In the lab, FeCl2 (R-3m) shows a saturation moment per atom of 1.467 μB (single crystal, in a saturating field, 4.2 K, saturation magnetisation above the metamagnetic transition). r2SCAN gives CdCl2-type iron dichloride (remark: in its own antiferromagnetic order) a net spin moment of 0.00 μB per atom.
BLYP gives L12 Mn3Ir [Pm-3m] a net spin moment of 0.40 μB per atom.
AM05 predicts that cubic strontium [Fm-3m] has a net spin moment of 0.00 μB per atom.
HSE06+D3 gives hexagonal barium manganese trioxide [P6_3mc] (remark: in its own antiferromagnetic order) a net spin moment of 0.00 μB per atom.
r²SCAN0 predicts that MnGa4 [Im-3m] (remark: in its own antiferromagnetic order) has a net spin moment of 0.00 μB per atom.
SCAN predicts that monoclinic Mn2Al3Si3O11(OH)3 [P2_1/m] (remark: in its own antiferromagnetic order) has a net spin moment of 0.00 μB per atom.
LAK gives monoclinic chromous sulfide (remark: in its own antiferromagnetic order) a net spin moment of 0.00 μB per atom.
Experimentally, MnB (Pnma) has a saturation moment per atom of 0.96 μB (0 K). PBE gives FeB-type manganese monoboride a net spin moment of 0.92 μB per atom.
Experimentally, FeGe (B20, P213) has a saturation moment per atom of 0.5 μB (bulk, field-saturated helimagnet). vdW-DF2 gives hexagonal FeGe [P6/mmm] (remark: in its own antiferromagnetic order) a net spin moment of 0.00 μB per atom.
revTPSS gives hexagonal vanadium diboride a net spin moment of 0.00 μB per atom.
In the lab, GdN (Fm-3m) shows a saturation moment per atom of 3.5 μB. LAK predicts that cubic gadolinium(III) nitride [Fm-3m] has a net spin moment of 3.50 μB per atom.
revTPSS predicts that trigonal TlAgSe2 [P-31m] has a net spin moment of 0.00 μB per atom.